We ran DFT (r2SCAN) on Ni3Ge2Si (Pmmn) and found that its bulk modulus is 160 GPa. When Ba3Ta2O8 (R-3m) is calculated with hybrid DFT (HSE06), the calculated band gap is 6.06 eV. We ran hybrid DFT (HSE06) on NaSr3SbO6 (C2/c) and found that its calculated band gap is 4.35 eV. When the Nb3ReOs (0001) surface (R-3m) is calculated with DFT (r2SCAN), the work function is 3.35 eV. When Ti3Cr2Si3 (Cmcm) is calculated with DFT (r2SCAN), the volume is 14.8 Å³ per atom. We ran DFT (r2SCAN) on KNi10Ge5 (P4/mmm) and found that its formation energy is -0.16 eV per atom. When the (0001) surface of RePd2 (P-3m1) is calculated with r²SCAN+rVV10, the work function is 4.38 eV. When Ag2BeSiSe2S2 (Pc) is calculated with DFT (r2SCAN), the electronic permittivity by r2SCAN is 6.30. When MoGe2 (C2/m) is calculated with DFT (LDA), the bulk modulus is 157 GPa. When WO3 (P21/c) is measured, the bulk modulus is 27 GPa. We ran DFT (r2SCAN) on WO3 (P63) and found that its bulk modulus is 51 GPa. We ran DFT (r2SCAN) on Pt8Ge5As3S8 (P1) and found that its formation energy is -0.58 eV per atom. When Pb8PtO8 (P-4m2) is calculated with r²SCAN+rVV10, the density is 8.67 g/cm³, the energy above competing phases is 155 meV/atom and the cohesive energy is 4.20 eV/atom. In the lab, YOF (R-3m) shows a band gap of 7.2 eV (powder). We ran hybrid DFT (HSE06) on trigonal YOF and found that its calculated band gap is 6.64 eV. When the (0001) surface of MgSc2SnO6 (R-3) is calculated with DFT (r2SCAN), the ionization potential is 5.38 eV. When the Tl2Mg12Zn12Te13Se13 (1 0 1) surface (P1) is calculated with DFT (r2SCAN) (remark: may be polar), the surface energy is 0.49 J/m². When Ca15OsO16 (Im-3m) is calculated with DFT (r2SCAN), the bulk modulus is 124 GPa. We ran r²SCAN+rVV10 on BiOS (I4/mmm) and found that its net magnetic moment is 0.00 μB per atom. When Fe6SiSb3 (P63/m) is calculated with DFT (r2SCAN), the volume is 17.0 Å³ per atom. When Zn3In2F8 (C2/m) is calculated with r²SCAN+rVV10, the formation energy is -2.33 eV per atom. When the LiLaCuAl (2 1 0) surface (F-43m) is calculated with DFT (r2SCAN), the surface energy is 0.93 J/m². When Na2Mg2NiGa4Al18Ti2O41 (Cm) is calculated with DFT (r2SCAN), the volume is 10.1 Å³ per atom. We ran DFT (r2SCAN) on the NiCu6Ge (0 0 1) surface (P4/mmm) (spin polarization neglected) and found that its work function is 4.46 eV. We ran r²SCAN+rVV10 on Ba3Y2O5 (I4/mmm) and found that its volume is 22.8 Å³ per atom. We ran r²SCAN+rVV10 on NaLi2SF (P3m1) and found that its density is 2.01 g/cm³, its energy above competing phases is 220 meV/atom and its cohesive energy is 3.57 eV/atom. We ran DFT (r2SCAN) on the Cs2AuSi (3 1 0) surface (I-42m) and found that its surface energy is 0.11 J/m². When the SrIn2O4 (0 0 1) surface (Pnma) is calculated with the study of adsorption in HSE06+D4 (starting from r²SCAN's structures), the adsorption energy of CO by HSE06+D4 is -0.49 eV. We ran r²SCAN, against HSE06's band edges on P on the S site (P_S) in ZnBeS2 (Pca21) and found that its defect's deepest level, from the nearer band edge is 1.30 eV, its defect's acceptor level, above the valence-band top is 1.30 eV, its defect's classical barrier to capture is 4.52 eV and its peak energy of the acceptor's emission is 2.72 eV. When ScHfBi2 (P-3m1) is calculated with r²SCAN+rVV10, the volume is 26.7 Å³ per atom. When NaBa2Sr2SiS4 (I-4) is calculated with r²SCAN, harmonic, the lowest optical phonon at Γ (negative if imaginary) by r2SCAN is 54 cm⁻¹, the highest phonon at Γ without the LO shift by r2SCAN is 478 cm⁻¹, the lowest phonon among the waves that double the cell (negative if imaginary) by r2SCAN is 42 cm⁻¹, the most imaginary phonon (negative, or 0 if there is none) by r2SCAN is 0 cm⁻¹, the top of the phonon spectrum by r2SCAN is 478 cm⁻¹ and the mean phonon frequency by r2SCAN is 155 cm⁻¹. When the (211) surface of Mg2SnTe4 (I-4) is calculated with r²SCAN+rVV10, the surface energy is 0.53 J/m². We ran DFT (r2SCAN) on ScPt4Al (Cmcm) and found that its formation energy is -1.04 eV per atom. When Ag3TaS4 (P-43m) is calculated with DFT (r2SCAN), the formation energy is -0.55 eV per atom.